DFT results

Cs2AgCuBr6 (cesium silver copper bromide) in I4/mmm, biaxial ε∥ = +1%, (001) plane / PET-MAD-S 1.6+D3(BJ) (machine-learned potential) / volume: 31 Å³ per atom
CsNa2As (cesium sodium arsenide) in Pmmn / r2SCAN meta-GGA / volume: 34 Å³ per atom
MoTiTe4 in P-6m2 / rev-vdW-DF2 / volume: 26 Å³ per atom
GdSc2ZnN (gadolinium scandium zinc nitride) in P4/mmm / PBEsol+U+D3(BJ) / volume: 18 Å³ per atom
Bi2S3 (bismuth sulfide) in Pccn / DFT (PBEsol) / volume: 27 Å³ per atom [expt.: Bi2S3 (Pnma): volume = 25.35 Å³/atom (diffraction)]
MnPd4Ag intermetallic in P-1 / r2SCAN meta-GGA / volume: 15 Å³ per atom
Mg1 Mn2 S2 Se4 Zn3 in Cm / PET-OMat-S+D3(BJ) (machine-learned potential) / volume: 23 Å³ per atom
NaC in Immm / DFT (PBEsol) / volume: 17 Å³ per atom [expt.: volume = 18.05 Å³/atom (diffraction)]
Xe in Im-3m, at a pressure of 0.5 GPa / rVV10 / volume: 52 Å³ per atom
SnGe5 (tin germanide) in P21/m / DFT (PBEsol) / volume: 25 Å³ per atom
Br3 C1 F3 Ge1 in C2/m, at a pressure of 4 GPa / PET-OMat-S+D3(BJ) (machine-learned potential) / volume: 20 Å³ per atom
chalcopyrite MgGeP2, biaxial ε∥ = +3%, (001) plane / r2SCAN meta-GGA / volume: 22 Å³ per atom
YLuCr2O8 (yttrium lutetium chromium oxide) in I-4m2, AFM, alternating (001) planes / DFT (PBEsol) / volume: 13 Å³ per atom
HfCo4Zn2Ge (hafnium cobalt zinc germanide) in P4/mmm / MACE-MPA-0 (machine-learned potential) / volume: 13 Å³ per atom
HfMn3Ga8 intermetallic in P3m1 / DFT (PBEsol) / volume: 16 Å³ per atom
Sc4CoCu3 in Pmm2 / r2SCAN meta-GGA / volume: 17 Å³ per atom
BaLa2O4 (barium lanthanum oxide) in Cmcm, [100] axis strained uniaxially by -0.75% / DFT (PBEsol) / volume: 18 Å³ per atom
C6H3Cl2NO2 in P21/m, at a pressure of 4 GPa / r2SCAN+D3(BJ) / volume: 10 Å³ per atom [expt.: C6H3Cl2NO2 (P21/m) at ambient pressure: volume = 13.26 Å³/atom (293 K, diffraction)]
Hf2SnO (hafnium tin oxide) in Fdd2, at a pressure of 4 GPa / r2SCAN meta-GGA / volume: 18 Å³ per atom
ZrNiAs (zirconium nickel arsenide) in Cmcm, biaxial ε∥ = -1.6%, (001) plane / r2SCAN+D3(BJ) / volume: 16 Å³ per atom
B1 CdTe, biaxial ε∥ = +1.5%, (111) plane / HSE06 hybrid DFT / volume: 28 Å³ per atom [expt.: unstrained CdTe (F-43m): volume = 34.01 Å³/atom (diffraction)]
LiLuPdGe (lithium lutetium palladium germanide) in F-43m / optB86b-vdW / volume: 16 Å³ per atom
CoCu3Al6 intermetallic in P3m1, [1-100] axis strained uniaxially by -1.5% / MACE-MPA-0 (machine-learned potential) / volume: 14 Å³ per atom
Zr2HfWN4 in C2/m / SevenNet-l3i5 (machine-learned potential) / volume: 12 Å³ per atom